First-principles data

Crystal; Space group; Case; Functional; Remark; V/N [Å3/atom]; experiment
LiMgBi; R-3m; -; DFT-PBEsol; -; 25.7; -
Zr2Sb; P4/nmm; -; DFT-PBEsol; -; 21.9; -
TlSe-type InGaTe2; -; +2% biaxial strain in the (110) plane; DFT (LDA); -; 28.9; -
iron monoboride (FeB); P-6m2; +2.25% biaxial strain in the (11-20) plane; DFT (LDA); -; 8.0; unstrained FeB (Pnma): volume 8.23 Å³/atom (300 K, diffraction)
Zr3Ga; Pm-3n; -; DFT-r2SCAN; -; 20.8; -
ZnInGaS4; I-4; -; DFT-r2SCAN; -; 22.4; -
Ba2AuCu; Fm-3m; -; vdW-DF-cx; -; 29.3; -
Y2ZrC3; C2/m; -; PET-OMat-S (machine-learned potential); -; 15.2; -
KNaZn2P2; P4mm; -; PET-OMat-S (machine-learned potential); -; 21.8; -
BaSrAu4Ag2Zn4; C2/m; at 6 GPa; DFT-r2SCAN; -; 19.8; -
SmRh3C; Pm-3m; -; mBEEF; doubtful: the cell isn't fully relaxed; 14.5; -
Zr3GaC; Pm-3m; -; r2SCAN+rVV10; -; 18.1; -
LiSrTlCl6; P312; -; r2SCAN+D4; -; 26.6; -
Ti4GaSnN2; P-6m2; -; DFT-r2SCAN; -; 13.6; -
Pt4Mg3In5; P-43m; -; DFT-PBEsol; -; 21.0; -
ZrNi2As2; P-3m1; -; r2SCAN+rVV10; -; 15.9; -
KMnSe2; I-4m2; -; DFT-r2SCAN; -; 26.7; -
monoclinic gallia; -; -2% biaxial strain in the (001) plane; DFT (LDA); -; 10.1; unstrained Ga2O3 (C2/m): volume 10.44 Å³/atom (273 K, diffraction)
Co6CuRuAl4; I4mm; -; DFT-HSE06; doubtful: it relaxed to a cell whose proportions differ from the given one's by over 8%; 12.4; -
barium aluminum niobate (Ba2AlNbO6); Fm-3m; -; DFT-PBEsol; -; 12.5; -
LaIr2; Fd-3m; -; optPBE-vdW; -; 19.6; volume 18.92 Å³/atom (diffraction)
Hf3V2In; Cmmm; -; DFT-PBEsol; -; 18.6; -
AgCuIn2; Amm2; -; r2SCAN+SOC; -; 19.2; -
LaPt2AgSi2; P-3m1; -; DFT-r2SCAN; -; 18.7; -